According to LDA, the (11-20) rhombohedral Sb surface (thickness t = 4.4 Å) has an electronic DOS in a window of about ±0.2 eV centered on the Fermi energy of 0.292 states/eV per atom.
According to SevenNet-l3i5 (machine-learned potential), FeO in Fm-3m has an atomic volume of 10.2 Å3/atom. Experiment gives FeO (Fm-3m) a volume of 10.12 Å³/atom (298 K, diffraction).
At the optB88-vdW level, In_Sn (site 2 of 2) in SnSi2Ge3 in P1 (1-in-4 replacement) (remark: doubtful: it includes the strain energy of another functional's geometry) shows a substitution energy of 0.34 eV.
According to r2SCAN, the (10-10) wurtzite SiGe surface in P63mc (d_slab = 16.9 Å, hydrogen termination) has a distance between the slab's top and bottom atomic planes, not counting H of 14.57 Å and a d_min (non-H atoms only) of 2.385 Å.
At the PBE level, the (11-20) surface of AuCrO2 in R-3m (4.6 Å film) shows an average nearest-neighbor distance of 1.969 Å, a height difference between the highest and lowest nuclei in the film of 2.951 Å and a shortest interatomic distance d_min of 1.908 Å.
According to PBE, the (10-10) Ga3Sc2AlN6 surface in P31m (thickness t = 4.9 Å) (remark: doubtful: it includes the strain energy of another functional's geometry) has a surface energy σ of 1.51 J/m².
According to PBEsol, LaTiGe2 in Cmcm has an electronic DOS in a window of about ±0.4 eV centered on the Fermi energy of 0.677 states/eV per atom.
According to PBEsol, Nb6B3C in Amm2 has an electronic DOS in a window of about ±0.4 eV centered on the Fermi energy of 0.279 states/eV per atom and a Nb3B2–Nb3C2 mixing energy (P4/mbm endmembers as reference) of -14.49 meV/atom.
At the rev-vdW-DF2 level, I_Te (site 1 of 3) in Zr2SeTe3 in P3m1 (8.33% I doping, -0.5% biaxial strain in the (0001) plane) shows a lattice parameter along the a axis of 3.834 Å, a c lattice constant of 13.80 Å, an average nearest-neighbor distance at the 3-coordinate dopant site of 2.990 Å and a change in cell volume per atom of 1.331 %.
According to LDA, the (0001) 4H-Ge surface in P63/mmc (d_slab = 19.7 Å, hydrogen termination) (remark: doubtful: it includes the strain energy of another functional's geometry) has a surface energy γ relative to the bulk crystal and gas-phase H2 of 0.229 J/m².
At the PBE+D3(BJ) level, Cl_S (site 1 of 4) in WMoS4 in P-3m1 (4.17% Cl substitution) shows a lattice parameter along the a axis of 3.145 Å, an average nearest-neighbor distance at the 3-coordinate dopant site of 2.509 Å and a change in cell volume per atom of -0.298 %.
According to HSE06, GdPtBi in F-43m has a magnetic moment of 2.35 Bohr magnetons per atom. Measurements on GdPtBi (F-43m) find a saturation moment per atom of 2.167 μB (single crystal, in a saturating field, 1.4 K, high-field magnetisation).
At the HSE06@PBE level, a sheet of 1T-HfS2 in P-3m1 (3 layers) shows a calculated band-gap energy of 2.00 eV. As measured, bulk HfS2 (P-3m1) has a band gap of 1.9 eV.
According to vdW-DF-C09, Ta_Mo in WMoTe4 in P-6m2 (1-in-4 replacement) (remark: doubtful: it includes the strain energy of another functional's geometry) has a substitution energy of -0.15 eV.
According to MACE-MPA-0 (machine-learned potential), NaLi3C2O6 in C2/m has an atomic volume of 12.4 Å3/atom.
At the rSCAN level, In2Al8P5As5 in Cm (remark: doubtful: it includes the strain energy of another functional's geometry) shows a formation energy from the elements of -0.62 eV atom⁻¹.